Calculated properties

We ran TPSS on ordered Zr0.5Ti0.5Si2 in Pm, no. 6 and found that its D(E) averaged from about 0.4 eV below to about 0.4 eV above EF is 0.289 states/eV per atom.
We ran r2SCAN+D3(BJ) on Ti2ZrSe4Te2 in C2/m, no. 12 and found that its density ρ is 5.593 g/cm3, its ⟨dNN⟩ is 2.617 angstrom, its unit-cell parameter a is 14.14 angstrom, its lattice constant b is 3.689 angstrom, its lattice parameter c is 9.031 angstrom and its interaxial angle β in the conventional cell is 107.2 deg.
We ran DFT (PBE) on the (100) surface of Pb6S3SeTe2 in C2/m (6.6 Å film) and found that its E_vac − EF is 4.17 eV.
We ran SevenNet-l3i5 (machine-learned potential) on the (111) face of elemental rhodium in Fm-3m, no. 225 (19.7 Å thick film) and found that its surface energy per unit area is 1.56 J m-2.
We ran DFT (PBEsol) on the (110) surface of In2PAs in I-42d (6.3 Å film) and found that its ⟨dNN⟩ is 2.554 angstrom, its film thickness measured between the outermost atomic centers is 4.829 angstrom and its shortest nearest-neighbor distance is 2.512 angstrom.
We ran DFT (PBE) on substitutional O on the P site (O_P) (next to 1 Ga and 3 In) in InGaPAs in R3m, no. 160 (sublattice concentration 1/8) and found that its substitution energy E_sub is -1.12 eV.
We ran DFT (PBE) on the (11-20) surface of InAlPSb in P3m1 (6.5 Å film) and found that its electron affinity is 4.31 eV.
When WMoSe2S2 in P3m1, no. 156 is calculated with rev-vdW-DF2 (remark: doubtful: it includes the strain energy of another functional's geometry), the mixing enthalpy with respect to P-6m2 WMoSe4 and P-6m2 WMoS4 is 5.716 meV per atom.
We ran MACE-MPA-0 (machine-learned potential) on Mg2SSe in R3m and found that its cell volume per atom is 25.2 Å³/atom.
We ran PET-MAD-S 1.6 (machine-learned potential) on Al2AsBi in R3m, no. 160 and found that its cell volume per atom is 27.4 Å³/atom.
We ran DFT (PBE) on TiSiC2 in P63mc, no. 186 and found that its elastic stiffness constant C33 is 354.2 GPa, its elastic stiffness constant C44 is 38.69 GPa, its Poisson's ratio (Voigt–Reuss–Hill average) is 0.316, its isotropic aggregate VP is 8.918 km s⁻¹, its aggregate shear-wave velocity VS is 4.631 km s⁻¹ and its Debye temperature from elastic constants is 677.1 K.
When cubic perovskite lanthanum aluminium oxide is calculated with DFT (PBEsol), the cell volume per atom is 10.7 Å³/atom. In the lab, LaAlO3 (Pm-3m) shows a volume of 11.11 Å³/atom (diffraction).
When the (110) face of zinc-blende cadmium monosulfide (12.6 Å thick film) is calculated with PET-OMat-S (machine-learned potential), the surface energy per unit area is 0.35 J m-2.
We ran HSE06@PBE on a 2D slab of diantimony triselenide in Pnma, no. 62 (1-layer-thick film) and found that its computed minimum direct band gap is 1.363 eV. In the lab, bulk Sb2Se3 (orthorhombic, Pnma) shows a smallest direct gap of 1.17 eV (298 K).
When rock-salt lutetium monobismuthide is calculated with DFT (PBEsol), the D(E) averaged from about 0.2 eV below to about 0.2 eV above EF is 0.148 states/eV per atom and the ⟨vF⟩ is 7.107 10⁵ m/s.
When the (101) surface of FeSn2 in I4/mcm (10.2 Å film) is calculated with r2SCAN meta-GGA (remark: not the ground state), the D(E) averaged from about 0.2 eV below to about 0.2 eV above EF is 0.519 states/eV per atom, the spin polarization near EF is -26.52 % and the largest local spin magnetic moment μ_spin is 2.662 μ_B.
When P substituting for N in Cu3N in Pm-3m (1 in 8) is calculated with DFT (PBE) (remark: doubtful: it includes the strain energy of another functional's geometry), the substitution energy E_sub is 0.72 eV.
We ran DFT (PBEsol) on ordered Sn0.3125Ge0.6875 in Pmm2, no. 25 and found that its unit-cell parameter a is 4.208 angstrom, its lattice constant b is 16.85 angstrom and its lattice parameter c is 5.954 angstrom.
When MgZnSi2O6 in Cm, no. 8 is calculated with rigid-ion Morse (force field), the cell volume per atom is 10.0 Å³/atom.
When the (11-20) face of MnZnTe2 in R3m, no. 160 (8.7 Å thick film) is calculated with DFT (PBEsol) (remark: not the ground state), the surface energy per unit area is 0.34 J m-2.
When 3R-moly disulfide in R3m, no. 160 is calculated with non-SCC DFTB+LJ (tight binding), the average electron effective mass is 0.85 m_e. In the lab, MoS2 (P63/mmc) shows an electron mass of 0.85 m_e (approximate, electron-doped surface layer, density of order 1e13 cm-2, ARPES).
When a neutral Nb monovacancy (V_Nb) in ilmenite-type lithium metaniobate (40-atom supercell) is calculated with r2SCAN meta-GGA, the total magnetic moment per cell is 5 μ_B and the largest local spin magnetic moment μ_spin is 0.868 μ_B.
We ran DFT (PBEsol) on hexagonal zirconium ruthenium phosphide and found that its computed VBM–CBM gap is 0.00 eV. Experiment gives it a band gap of 0 eV (a metal, no gap).
We ran DFT (PBE) on ordered Sn0.625Ge0.375 in P-43m, no. 215 and found that its density ρ is 5.341 g/cm3, its ⟨dNN⟩ is 2.723 angstrom, its unit-cell parameter a is 6.318 angstrom, its average distance d_avg from Ge to the 4 nearest atoms is 2.709 angstrom and its average distance d_avg from Sn to the 4 nearest atoms is 2.753 angstrom.
We ran DFT-LDA on a 2D slab of MoSeTe in P-3m1, no. 164 (2L) and found that its electron affinity is 3.76 eV.
When a 2D slab of PbSiAs2 in R3m, no. 160 (3L) is calculated with r2SCAN+D3(BJ) (remark: doubtful), the E_vac − EF is 3.62 eV.
We ran DFT (PBEsol) on the neutral Si self-interstitial (Si_i) in ordered Ge0.2Si0.8 in Cm, no. 8 (30-atom supercell) and found that its maximum displacement of a host atom from its unrelaxed position is 0.130 angstrom.
We ran DFT (PBE) on a (100) thin film of hafnium monosilicide (thickness ≈ 10 Å) and found that its D(E) averaged from about 0.2 eV below to about 0.2 eV above EF is 0.510 states/eV per atom.
We ran DFT (PBE) on the (10-10) face of Mg5Au in R32, no. 155 (7.7 Å thick film) and found that its E_vac − EF is 3.63 eV.
We ran PBE+D3(BJ) on a 2D slab of HfSnS4 in C2/m, no. 12 (1-layer-thick film) and found that its electron affinity is 6.20 eV.
When the (110) surface of GaAlN2 in P4/mmm (4.1 Å film) is calculated with DFT (PBEsol), the IP is 4.48 eV.
When a neutral Ge vacancy in LaMn2Ge2 in I4/mmm (25-atom cell, from the pure elements) is calculated with SCAN (remark: doubtful: it includes the strain energy of another functional's geometry), the energy of formation is 2.23 eV.